DFT results

SrCuO2 (Cmcm) | WC | calculated bandgap energy 0.00 eV [lab value: band gap 1.42 eV (single crystal, 300 K, polarized absorption)]
triclinic ordered In₀.₂₅Al₀.₅Ga₀.₂₅As₀.₅Sb₀.₅ (P1) | HSE06 | calculated bandgap energy 1.45 eV
cubic ordered Cs₀.₅K₀.₅VN₂ (F-43m) | PBEsol | calculated bandgap energy 0.54 eV
monoclinic ordered In₀.₅Ga₀.₅As₀.₂₅P₀.₂₅Sb₀.₅ (P2), SL with (m, n) = (2, 2) | HSE12 | calculated bandgap energy 0.62 eV
tetragonal Sr₄CuAuBi₂ (P4/mmm), SL with (m, n) = (1, 1) | HSE06 | calculated bandgap energy 0.18 eV
orthorhombic In₃Ga₃As₂Sb₄ (C222), SL with (m, n) = (2, 2) | HSE06 | calculated bandgap energy 0.00 eV
NaLiPbGeBr6 (R3) | r2SCAN | calculated bandgap energy 3.26 eV
cubic Co₈N (Fm-3m) | LDA | calculated bandgap energy 0.00 eV